DFT results

Sc4CSn2 (I4/mmm, No. 139) / AM05 / calculated occupied-unoccupied gap 0.000 eV
CsRh2As2 (cesium rhodium arsenide) (I4/mmm, No. 139) / PBEsol / calculated band gap Eg 0.00 eV
KLiRhF6 (P312), (11-20) surface, 10.5 Å film / PBEsol / maximum atom-resolved spin moment 0.604 μ_B
Na4MgSiGeSe6 (P1, No. 1) / r2SCAN / ΔEf -1.10 eV/atom
Sn5Ge3Si4 (P1, No. 1) / AM05 / calculated occupied-unoccupied gap 0.000 eV
GdO2 (gadolinium oxide) (C2/m, No. 12), (010) surface, 3.9 Å thick / HSE06 / maximum atom-resolved spin moment 6.886 μ_B
CuBSe2 (C2/m, No. 12), As dopant on a Se site (As_Se) (4-fold site), 1/16 substitution / OFR2 / N(E) within ~0.4 eV of EF 0.229 states/eV per atom
Y5CuTe4 (yttrium copper telluride) (I4/m, No. 87), Au dopant on a Cu site (Au_Cu), 1/4 substitution / r2SCAN / ΔE_sub -1.59 eV
ZrTiO4 (zirconium titanium oxide) (P21, No. 4), (001) surface, 10.2 Å thick / SCAN / calculated band gap Eg 2.98 eV; vs lab value: bulk ZrTiO4 (alloy, Pbcn): band gap 3.65 eV (diffuse reflectance at room temperature)
Ca6NiSb2 (calcium nickel antimonide) (P-62m, No. 189) / r2SCAN+SOC / N(E) within ~0.4 eV of EF 0.555 states/eV per atom
K2HgTe2 (potassium mercury telluride) (C2/m, No. 12) / HSE06 / ΔEf -0.86 eV/atom
LaPbSbO6 (P312, No. 149) / SevenNet-l3i5 (machine-learned potential) / bulk modulus K 118 GPa
TaGeTe4, Bi dopant on a Ge site (Bi_Ge) in a sheet, 1/6 substitution / PET-MAD-S 1.6 (machine-learned potential) / ΔE_sub 0.77 eV
ZrTa2NbN4 (zirconium tantalum niobium nitride) (P-6m2, No. 187), neutral Nb vacancy (V_Nb), 32 atoms/cell / r2SCAN / N(E) within ~0.4 eV of EF 0.328 states/eV per atom
UPS (P4/nmm), neutral U vacancy, 24-atom cell / HISS / total spin magnetic moment of the cell 14.32 μ_B / maximum atom-resolved spin moment 1.854 μ_B
SrNiCu2 intermetallic (R3m, No. 160) / SCAN+rVV10 / N(E) within ~0.4 eV of EF 0.498 states/eV per atom
MgAl2Se4 (magnesium aluminum selenide) (I-4, No. 82), neutral Al self-interstitial (Al_i), 35 atoms/cell / PBEsol / total spin magnetic moment of the cell 0.931 μ_B / maximum atom-resolved spin moment 0.175 μ_B
RuNiCu2Al4 intermetallic (Amm2, No. 38), neutral Ru vacancy (V_Ru), 32-atom simulation cell, with respect to the elemental phases / AM05 (remark: doubtful: it includes the strain energy of another functional's geometry) / ΔEf 1.57 eV
Ge8S3Te5 (Cm, No. 8), neutral antisite S on the Ge sublattice (S_Ge) (site 3 of 5), 32-atom simulation cell, with respect to the elemental phases / PBEsol / ΔEf 1.17 eV
rhombohedral KNbO3 (R3m, No. 160), Si dopant on an O site (Si_O), 1/21 substitution / r2SCAN / total spin magnetic moment of the cell 2 μ_B
SrAuP (strontium gold phosphide) (P213, No. 198) / r2SCAN / mean atomic volume 24.2 Å³/atom
Ti4Nb4Si5Ge3 (Pm) / r2SCAN / N(E) within ~0.4 eV of EF 0.496 states/eV per atom
rutile IrO2, Ca dopant on an Ir site (Ca_Ir), 1/8 substitution / BEEF-vdW / ΔE_sub -3.62 eV
TaNi2Te3 (tantalum nickel telluride), Mn dopant on a Ni site (Mn_Ni) (9-fold site) in a sheet, 1/12 substitution / WC / N(E) within ~0.4 eV of EF 0.572 states/eV per atom / degree of spin polarisation around EF -5.70 % / total spin magnetic moment of the cell 3.869 μ_B / maximum atom-resolved spin moment 3.090 μ_B
Fe3PtPd2 intermetallic (Cmmm, No. 65), neutral antisite Pd on the Fe sublattice (Pd_Fe) (next to 4 Fe, 6 Pd and 2 Pt), 36-atom simulation cell, with respect to the elemental phases / r2SCAN (remark: doubtful: it includes the strain energy of another functional's geometry) / ΔEf 0.32 eV
Mg3Y3Cu2Ga intermetallic (P-62m, No. 189) / r2SCAN+D3(BJ)-ATM (remark: doubtful) / N(E) within ~0.2 eV of EF 0.613 states/eV per atom
MoAlN2 (molybdenum aluminum nitride) (P3m1, No. 156), C dopant on a N site (C_N) (next to 3 Al and 1 Mo), x_C = 5.56% / r2SCAN / average bond length at the dopant site (4 nearest neighbors) 1.948 Å
PdAl2 intermetallic (Fm-3m, No. 225), Pt dopant on an Al site (Pt_Al), 1/32 substitution / MS-PBEl (remark: doubtful: it includes the strain energy of another functional's geometry) / ΔE_sub 0.55 eV
SrAu6Ga2 intermetallic (C2/m, No. 12), neutral antisite Au on the Sr sublattice (Au_Sr), 36-atom simulation cell, with respect to the elemental phases / PBEsol / ΔEf 3.64 eV
BaPbHfZrO6 (Cm, No. 8) / AM05 (remark: doubtful: it includes the strain energy of another functional's geometry) / ΔEf -2.90 eV/atom
CuNi2Ag3Al2 intermetallic (Pmm2, No. 25) / r2SCAN / N(E) within ~0.4 eV of EF 0.406 states/eV per atom / energy relative to the composition-weighted average of Cu3Ag3Al2 and Ni3Ag3Al2 in their Pmm2 forms -9.231 meV atom⁻¹
Cu6AlGe (copper aluminum germanide) (P4/mmm, No. 123) / LDA / N(E) within ~0.4 eV of EF 0.296 states/eV per atom